Simulation summary

Formula	Symmetry	System	Theory	Remark	Result	measured
Al4PAsBiSb	Pm	-	HSE06	-	calculated energy gap 0.92 eV	-
Au7Ag2In2	Immm	-	MACE-MPA-0 (machine-learned potential)	-	ΔH_f -0.11 eV atom⁻¹	-
HfTiW2C3	Cm	-	mBEEF	-	ΔH_f -0.52 eV atom⁻¹	-
Ca2CdZnSe4	Amm2	-	PBEsol	-	calculated energy gap 1.45 eV	-
BaPb3	R-3m	(0001) biaxial strain, ε = +0.8%	optB88-vdW	-	calculated energy gap 0.00 eV	unstrained BaPb3 (R-3m): band gap 0 eV (a metal, no gap)
Mn3Co4Pb	P4/mmm	-	r²SCAN	-	average DOS within approximately ±0.2 eV of the Fermi level 0.977 states/eV per atom; max. atomic spin moment m_s 3.429 Bohr magnetons	-
Cd2HgS2Se	Imm2	-	PBEsol	without LO-TO splitting	ω_max(Γ) 281 cm^-1	-
cadmium tin nitride (CdSnN2)	I-42d	-	PBEsol	-	ΔH_f 0.14 eV atom⁻¹	-
SrCa2PbTe4	P2/m	-	r²SCAN	-	K_0 39 GPa	-
Fe5CoPd2Ni2	P4/mmm	-1% biaxial strain in the (001) plane	PBEsol	-	out-of-plane strain ε_⊥ for the (001) orientation 1.417 %	-
C14H18Au2Cl4N2	C2/m	(001) biaxial strain, ε = +1.5%	HSE06+D3	-	lattice parameter a 17.88 angstrom; lattice parameter b 6.900 angstrom; unit-cell parameter c 8.128 angstrom; mass density 2.653 g/cc; mean NN distance 1.301 angstrom; distance from chlorine to the closest atom in its first coordination shell 2.286 angstrom	C14H18Au2Cl4N2 (C2/m): a = 17.773, b = 6.84, c = 8.373 Å (single crystal, 298 K, single-crystal X-ray diffraction, on the paper's own axes)
YNiCuZn	R3m	-2% uniaxial strain along [11-20]	r²SCAN	-	average DOS within approximately ±0.2 eV of the Fermi level 0.542 states/eV per atom; average electron speed at the Fermi level 5.435 10⁵ m/s; ΔE vs. the undeformed cell 2.567 meV atom⁻¹; axial stress under uniaxial loading (tensile positive) -2.528 GPa	-